Computed values

crystal, symmetry, system, theory, remark, result, experimental value
SnGe2SiO8, Immm, -, PBE, -, formation energy -1.78 eV per atom, -
ordered Ge0.25Si0.75, #6, -3% (001) biaxial strain, GFN1-xTB (tight binding), -, "energy relative to the unstrained cell 23.29 meV/atom; mean in-plane stress, positive in tension -5.668 GPa", -
ordered Na0.4Li0.6F, #139, -3% (001) biaxial strain, PBEsol, -, lattice constant a 3.011 Å; lattice constant c 21.37 Å; density 2.773 g/cm³; mean distance to the nearest neighbour 2.007 Å; shortest distance from Na to its first shell of neighbours 2.130 Å; longest distance from Na to its first shell of neighbours 2.428 Å, -
Cu2HfVO4, P4/mmm, -, LAK, -, density of states within about 0.2 eV of the Fermi level 0.245 states/eV per atom; spin polarisation near the Fermi level -21.88 %; largest spin moment on one atom 2.423 μB, -
rock salt HfC, #225, "-3% equibiaxial strain in (001), other strain components zero", PBE, -, mean distance to the nearest neighbour 2.256 Å; shortest distance from C to its first shell of neighbours 2.256 Å; longest distance from C to its first shell of neighbours 2.326 Å, -
Pb2SO5, C2/m, -3% uniaxial strain along [010], PBE, -, volume 16.4 Å³ per atom, unstrained Pb2SO5 (C2/m): volume = 15.39 Å³/atom (diffraction)
In2GaBSb4, R3m, -, PET-OMat-S (machine-learned potential), -, lowest optical phonon at the zone centre (negative if imaginary) 31.40 cm⁻¹, -
SiO2, P6322, +2.4% biaxial strain in the (0001) plane, PBE, -, volume 17.0 Å³ per atom, unstrained SiO2 (P3221): volume = 13.03 Å³/atom (diffraction)
SiNi6Al, P4/mmm, -, PBE, -, magnetic moment 0.10 μB per atom, -
HfNbV2O8, #12, spin-restricted, MS2, doubtful, density of states within about 0.4 eV of the Fermi level 0.806 states/eV per atom, -
Sc4SeTe5, Cm, -, rVV10, -, density 5.068 g/cm³; mean distance to the nearest neighbour 2.824 Å; lattice constant a 14.92 Å; lattice constant b 3.901 Å; lattice constant c 10.19 Å; β of the conventional cell 97.83 °, -
Ir5Ni3Ge4, Pmm2, -, SevenNet-l3i5 (machine-learned potential), doubtful: it relaxed to a cell whose proportions differ from the given one's by over 8%, formation energy -0.15 eV per atom, -
InPb, #166, -, PET-OMat-S (machine-learned potential), -, elastic constant C44 5.00 GPa; Poisson's ratio (Hill average) 0.416; longitudinal speed of sound in a polycrystal 2.260 km/s; transverse speed of sound in a polycrystal 0.857 km/s; elastic Debye temperature 93.19 K, -
GeSi2O6, C2, +1.6% uniaxial strain along [001], PBEsol, -, longest distance from Si to its first shell of neighbours 1.643 Å; mean transverse strain -0.342 %, -
Zn2HfSnO6, #146, -, r2SCAN, doubtful: it includes the strain energy of another functional's geometry, formation energy -2.36 eV per atom, -
Cs2In2Br3F3, R3m, -, LDA, -, electron effective mass 0.59 electron masses, -